## tetradymite Bi2Te2S
r²SCAN+rVV10 results
volume per atom: 31.9 A^3/atom
expt.: volume = 32.48 Å³/atom (diffraction)

## PtSbTe (P3m1, trigonal)
rev-vdW-DF2 results
volume per atom: 24.7 A^3/atom

## Ba2Pb3O8 (C2/m, monoclinic)
r²SCAN results
volume per atom: 17.8 A^3/atom

## Zr6CuO (P-1, triclinic)
r²SCAN results
volume per atom: 19.2 A^3/atom

## B3 calcium sulphide
r²SCAN results
volume per atom: 31.0 A^3/atom
expt.: CaS (Fm-3m): volume = 23.03 Å³/atom (diffraction)

## Ta3V2B6 (Cmmm, orthorhombic)
r²SCAN results
volume per atom: 9.9 A^3/atom

## BaZn2O3 (Immm, orthorhombic)
HSEsol results
volume per atom: 12.9 A^3/atom

## V6RhSi (Pm-3, cubic)
r²SCAN+rVV10 results
volume per atom: 13.0 A^3/atom

## Tb2SeS2 (Immm)
r²SCAN results
volume per atom: 28.0 A^3/atom

## HgAl2Te4 (I-4)
r²SCAN+rVV10 results
volume per atom: 32.1 A^3/atom

## Li2NiO3 (C2/m)
r²SCAN+U results
volume per atom: 7.9 A^3/atom

## SrPdCu (Pnma, orthorhombic)
r²SCAN results
volume per atom: 21.2 A^3/atom

## ScAl7N8 (Cm)
r²SCAN results
volume per atom: 10.9 A^3/atom

## beta-LaSc3(BO3)4 (R32)
r²SCAN results
volume per atom: 11.1 A^3/atom
expt.: LaSc3(BO3)4 (Cc): volume = 11.10 Å³/atom (diffraction)

## SnSb2Te4 (R-3m, rhombohedral)
HSE06+D3 results
volume per atom: 30.4 A^3/atom
expt.: volume = 31.94 Å³/atom (diffraction)

## SrSc4O6 (Cmcm)
r²SCAN results
volume per atom: 12.1 A^3/atom

## ordered BeSiAs1.5P0.5 (C2, monoclinic)
r²SCAN results
volume per atom: 18.3 A^3/atom

## ordered BeSnAs1.5P0.5 (C2, monoclinic)
r²SCAN results
volume per atom: 21.7 A^3/atom

## B2 MgTl (Pm-3m, cubic)
r²SCAN results
volume per atom: 23.9 A^3/atom
expt.: volume = 23.88 Å³/atom (diffraction)

## VNi15Al4 (P4/mmm, tetragonal)
r²SCAN results
volume per atom: 10.9 A^3/atom

## lanthanum borate (LaBO3) (R-3c, rhombohedral)
r²SCAN results
volume per atom: 14.0 A^3/atom
expt.: LaBO3 (Pnma): volume = 12.39 Å³/atom (296 K, diffraction)

## V8Sn (R-3)
GGA-PBEsol results
volume per atom: 13.8 A^3/atom

## Y3AlC (Pm-3m)
r²SCAN results
volume per atom: 23.3 A^3/atom

## K6Mn3Br14 (P3, trigonal)
r²SCAN+rVV10 results
volume per atom: 33.0 A^3/atom